First-principles data

When Au2Cl3 (space group R-3c) is calculated with PBE+D3, the density of states within about 0.2 eV of the Fermi level is 0.862 states/eV per atom.
We ran MACE-MPA-0 (machine-learned potential) on Rb₈SnGeS₈ (space group F4̄3m) (+1.5% axial strain in the [001] direction) and found that its volume is 34.2 Å³ per atom.
When HfZrCN (space group P3m1) is calculated with DFT (PBE), the density of states within about 0.2 eV of the Fermi level is 0.317 states/eV per atom, the mean Fermi velocity is 5.080 10⁵ m/s, the Drude plasma energy (mean over directions) is 4.351 eV, the Drude plasma energy (in the basal plane) is 3.646 eV, the Drude plasma energy (along c) is 5.497 eV and the resistivity times mean free path, ρλ (mean over directions) is 14.26 10⁻¹⁶ Ω m².
When barium iron tantalate (Ba₂FeTaO₆) (space group P4/mmm) is calculated with DFT-LDA, the density of states within about 0.2 eV of the Fermi level is 0.257 states/eV per atom, the spin polarisation near the Fermi level is -42.29 % and the largest spin moment on one atom is 2.847 μB.
We ran DFT (r2SCAN) on delta-tungsten mononitride (space group P6̄m2) and found that its volume is 10.3 Å³ per atom. When it is measured, the volume is 10.23 Å³/atom (diffraction).
We ran DFT (PBEsol) on ZrTiNbN3 (space group Imm2) (+0.8% biaxial strain in the (001) plane) and found that its density of states within about 0.2 eV of the Fermi level is 0.411 states/eV per atom.
We ran AM05 on Ba₂ZrSnO₆ (space group P4/mmm) and found that its mean electron mass is 0.38 electron masses.
When Ba₂Ni₅Ge₄ (space group C2/m) (+1.6% biaxial strain parallel to (010), zero out-of-plane strain) is calculated with rev-vdW-DF2, the density of states within about 0.4 eV of the Fermi level is 0.603 states/eV per atom.
When Mg6S5Se (space group P3m1) (+2% biaxial strain in the (10-10) plane, other dimensions held) is calculated with DFT (PBEsol), the mean distance to the nearest neighbour is 2.488 Å, the shortest distance from Se to its first shell of neighbours is 2.551 Å and the longest distance from Se to its first shell of neighbours is 2.615 Å.
When GeBiSbTe₄ (space group P2) (under biaxial strain of +1.2% in the (001) plane) is calculated with DFT (PBE), the volume is 34.4 Å³ per atom.
When SnSi₂O₆ (space group C2) is calculated with DFT (PBEsol), the calculated band gap is 3.31 eV.
When β-NaFeO2-type magnesium silicon nitride (-2% axial strain in the [100] direction) is calculated with HSE06@PBE, the calculated smallest direct gap is 5.872 eV. Measurements on MgSiN2 (Pna21) find a smallest direct gap of 6.35 eV (film, optical transmittance).
When ferruccite (sodium fluoroborate) is calculated with DFT (PBEsol), the static permittivity is 4.7.
We ran DFT (r2SCAN) on Fe₃Ir₄Ni₂Si₃ (space group P3̄m1) and found that its net moment is 0.98 μB per atom.
When AgCuGa₂Se₄ (space group I4̄) is calculated with PBE+D3(BJ), the calculated band gap is 0.18 eV.
When LaYGa₂O₆ (space group I4̄2m) is calculated with DFT (PBEsol), the mean electron mass is 0.77 electron masses.
We ran DFT (PBEsol) on a freestanding sheet of ferrous iodide (FeI₂) (+0.5% equibiaxial in-plane strain) (remark: not the ground state) and found that its net moment is 1.33 μB per atom.
When SnSiO₄ (space group I4₁md) is calculated with DFT (PBE), the mean electron mass is 0.28 electron masses.
When Ge₄S₃Se₅ (space group C2) (under biaxial strain of +2% in the (001) plane) is calculated with DFT-LDA, the volume is 25.1 Å³ per atom.
We ran DFT (PBEsol) on Cd2Re2O7 (space group Fd-3m) and found that its density of states within about 0.4 eV of the Fermi level is 0.593 states/eV per atom, its spin polarisation near the Fermi level is -4.43 % and its largest spin moment on one atom is 0.373 μB.
We ran DFT (PBE) on a freestanding sheet of PbSnS₂ (+1.5% equibiaxial in-plane strain) and found that its calculated smallest direct gap is 1.560 eV.
When SiGe (space group C2/c) is calculated with PET-OMAD-S (machine-learned potential), the energy of formation is 0.12 eV per atom.
We ran Stillinger-Weber (force field) on CdZnSeTe (space group P3m1) (+1.6% uniaxial strain along [11-20]) and found that its energy relative to the unstrained cell is 1.493 meV/atom and its uniaxial stress, positive in tension is 1.077 GPa.
When Ti3YN (space group Pm-3m) is calculated with SevenNet-l3i5 (machine-learned potential), the bulk modulus is 94 GPa.